Lattice constant a: calculated and measured

CoIn3 (P42/mnm)
- calculated, DFT (r2SCAN): 6.811 Å
- calculated, DFT-LDA: 6.702 Å
- calculated, DFT (PBE): 6.874 Å
- lab: 6.834 Å (diffraction)
- lab: 6.828 Å (single crystal, single-crystal XRD)
- lab: 6.829 Å (diffraction)

Cu2Cd Laves phase (P63/mmc)
- calculated, DFT (PBE): 5.078 Å
- lab: 4.96 Å (MgZn2 type (C14))

CsCl-type BePd
- calculated, DFT (PBEsol): 2.798 Å
- calculated, DFT (PBE): 2.829 Å
- calculated, DFT (r2SCAN): 2.816 Å
- lab: 2.819 Å (cubic)
- lab: 2.81 Å (CsCl type)
- lab: 2.82 Å (cP2)
- lab: 2.813 Å (CsCl type)

Tl2HgSiSe4 (I-42m)
- calculated, DFT (r2SCAN): 8.08 Å
- calculated, hybrid DFT (HSE06): 8.134 Å
- lab: 8.003 Å

NaNdO2 (I41/amd)
- calculated, DFT (PBE): 4.769 Å
- calculated, DFT (PBEsol): 4.693 Å
- lab: 4.741 Å (tetragonal α-LiFeO2 structure)

CaFe2Si2 (I4/mmm)
- calculated, DFT (PBEsol): 3.886 Å
- calculated, DFT (r2SCAN): 3.852 Å
- lab: 3.939 Å (powder X-ray diffraction)

TbNi2B2C (I4/mmm)
- calculated, DFT (PBEsol): 3.489 Å
- lab: 3.56 Å (298 K)
- lab: 3.545 Å (90 K)
- lab: 3.553 Å (300 K)
- lab: 3.554 Å (295 K, neutron diffraction)

Ca4PtO6 (R-3c)
- calculated, DFT (PBEsol): 9.279 Å
- lab: 9.332 Å (296 K, diffraction)

anti-Ruddlesden-Popper Ca4P2O
- calculated, DFT (PBEsol): 4.458 Å
- calculated, DFT-LDA: 4.41 Å
- calculated, DFT (r2SCAN): 4.498 Å
- lab: 4.497 Å

AgMg (Pm-3m)
- calculated, DFT-LDA: 3.239 Å
- lab: 3.31 Å (β, cP2)
- lab: 3.32 Å (B2)
- lab: 3.287 Å (CsCl type (B2))
- lab: 3.305 Å (CsCl type (B2))

spinel ZnCr2Se4
- calculated, PBE0: 10.54 Å
- calculated, DFT-LDA: 10.27 Å
- calculated, hybrid DFT (HSE06): 10.55 Å
- lab: 10.44 Å (spinel)

Cr5Al8 (R3m)
- calculated, DFT (PBEsol): 12.75 Å
- lab: 12.7 Å (D8_10 (Cr5Al8 type), hexagonal setting)
- lab: 12.72 Å (D8_10 type)

ScAuGe (P63mc)
- calculated, DFT (PBEsol): 4.31 Å
- calculated, DFT (r2SCAN): 4.325 Å
- calculated, DFT (PBE): 4.365 Å
- lab: 4.308 Å (X-ray diffraction)
- lab: 4.308 Å (Guinier powder X-ray diffraction)

hexagonal CsAlF4 (P-62m)
- calculated, hybrid DFT (HSE06): 9.578 Å
- lab: 9.5 Å (CsCrF4 type)

V2Ni21B6 (Fm-3m)
- calculated, DFT (PBE): 10.43 Å
- lab: 10.485 Å (Cr23C6 type (tau))

PrTlTe2 (R-3m)
- calculated, DFT (PBEsol): 4.481 Å
- lab: 4.59 Å (α-NaFeO2 type)